Calculated properties

compound  space group  case  theory  remark  result  expt.
monoclinic AlAs6Ga2In3  C2  -  r²SCAN+D3(BJ)  -  directionally averaged hole effective mass (harmonic mean) 0.112 m₀  -
ferroelectric LiTaO3  R3c  -  PBEsol  doubtful  directionally averaged hole effective mass (harmonic mean) 1.841 m₀  -
monoclinic GaIn3N6Sc2  Cm  -  PBEsol  doubtful  directionally averaged hole effective mass (harmonic mean) 0.659 m₀  -
monoclinic PtS4Zr  P2/m  -3% uniaxial strain along [010]  PBEsol  doubtful  directionally averaged hole effective mass (harmonic mean) 0.545 m₀  -
In4TeSe2S  P3m1  -  vdW-DF-cx  doubtful: the gap is so narrow that the bands may be inverted  directionally averaged hole effective mass (harmonic mean) 0.384 m₀  -
tetragonal AlO6Pb2Ta  P4/mmm  -  PBE  -  directionally averaged hole effective mass (harmonic mean) 0.504 m₀; arithmetic mean of the Voigt and Reuss shear moduli 102.0 GPa; Hill-averaged Young's modulus 256.0 GPa; C11 326.5 GPa; C12 106.0 GPa  -
monoclinic H2KO3PS  Cm  +3% biaxial strain in the (100) plane  rSCAN  doubtful  directionally averaged hole effective mass (harmonic mean) 7.421 m₀  -
orthorhombic B2NP  Pmm2  -  LDA  doubtful  directionally averaged hole effective mass (harmonic mean) 0.472 m₀  -
K2NaAlF6  Fm-3m  -  PBE+D3(BJ)  doubtful  directionally averaged hole effective mass (harmonic mean) 3.563 m₀  -
monoclinic CdGeO4Sn2  Cm  at 2 GPa  rev-vdW-DF2  doubtful  directionally averaged hole effective mass (harmonic mean) 1.502 m₀  -
tetragonal yttrium niobate  P-4m2  -  revPBE  -  directionally averaged hole effective mass (harmonic mean) 1.357 m₀  -
3R-tungsten disulfide  R3m  -2.25% biaxial strain in the (0001) plane, other dimensions held  PBE+D3(BJ)  -  directionally averaged hole effective mass (harmonic mean) 0.692 m₀; strain energy per atom 18.25 meV/atom; average of the two in-plane principal stresses (tension taken as positive) -7.674 GPa  WS2 (single layer, P63/mmc): hole mass 0.4 m_e (monolayer, film, 110 K, ARPES)
Ga4TeSeS2  R3m  -  PBE+D4  -  directionally averaged hole effective mass (harmonic mean) 0.257 m₀  -
cubic barium titanate  -  -  LDA  doubtful  directionally averaged hole effective mass (harmonic mean) 1.085 m₀  -
zinc-blende AlAs  F-43m  -1.2% uniaxial strain along [001]  SCAN  -  directionally averaged hole effective mass (harmonic mean) 0.307 m₀; strain energy per atom 0.822 meV/atom; applied uniaxial stress (σ > 0 for tension) -0.938 GPa  -
Li2CdZnP2  R3m  -  PBE  -  directionally averaged hole effective mass (harmonic mean) 0.194 m₀  -